Simulation summary

We ran DFT-PBEsol on ScAsGa4Al2N8 (I-4m2, #119) and found that its mean density of states in a window of roughly ±0.4 eV centred on EF is 0.083 states/eV per atom.
When GaAlN2 (Pmn21) (-2.4% uniaxial strain along [100]) is calculated with DFT-PBE, the volume is 11 Å3/atom.
We ran optB86b-vdW on alpha-tin (Fd-3m, #227) and found that its bulk modulus B is 39 GPa. When Sn (Fd-3m) is measured, the bulk modulus is 43 GPa (diamond cubic (alpha)).
When NbWMo2Se8 (P3m1) (at 2 GPa) is calculated with GFN1-xTB (tight binding), the volume is 18 Å3/atom.
We ran PBE+U on Mn5Cr6VO16 (P1, #1) and found that its volume is 11 Å3/atom.
When Sn6O (P-31m) is calculated with DFT-PBEsol, the mean density of states in a window of roughly ±0.2 eV centred on EF is 0.542 states/eV per atom.
When ReMoS3Se (P3m1, #156) (under an applied pressure of 6 GPa) is calculated with DFT-PBE, the mean density of states in a window of roughly ±0.2 eV centred on EF is 0.519 states/eV per atom.
When Ba2SrTi3O9 (Cmmm, #65) ([001] axis strained uniaxially by -1.5%) is calculated with DFT-PBE, the lattice constant a is 5.676 Å, the b lattice parameter is 17.01 Å, the unit-cell edge length c is 3.934 Å, the calculated density is 5.682 g/cm³, the mean distance to the closest neighbouring atom is 2.148 Å and the shortest Ti nearest-neighbour distance is 1.967 Å.
When CaMg2Bi2 (P-3m1, #164) ([1-100] axis strained uniaxially by +1%) is calculated with PET-OMat-S (machine-learned potential), the volume is 31 Å3/atom. Experimentally, unstrained CaMg2Bi2 (P-3m1) has a volume of 29.57 Å³/atom (173 K, diffraction).
We ran revPBE on Pd4SiGe3 (Pm) and found that its mean density of states in a window of roughly ±0.2 eV centred on EF is 0.278 states/eV per atom.
We ran DFT-PBE on Mn9Pd2Pb (Imm2, #44) and found that its volume is 14 Å3/atom.
When InNbS4 (R-3m, #166) (under an applied pressure of 5 GPa) is calculated with LAK, the calculated bandgap energy is 0.0 eV.
When stannite CZGSe (I-42m, #121) ((001) biaxial strain, ε = +2%) is calculated with DFT (LDA), the volume is 21 Å3/atom. When unstrained Cu2ZnGeSe4 (I-42m) is measured, the volume is 21.73 Å³/atom (diffraction).
When hexagonal C40 titanium disilicide is calculated with optB86b-vdW, the mean density of states in a window of roughly ±0.2 eV centred on EF is 0.422 states/eV per atom.
We ran DFT-PBE on La2CoAlO6 (P4/mmm, #123) and found that its lattice constant a is 5.384 Å, its unit-cell edge length c is 3.815 Å, its calculated density is 6.902 g/cm³ and its mean distance to the closest neighbouring atom is 2.058 Å.
When HfTaCN (P3m1, #156) is calculated with DFT-PBEsol, the mean density of states in a window of roughly ±0.2 eV centred on EF is 0.197 states/eV per atom and the average Fermi velocity is 5.293 10⁵ m/s.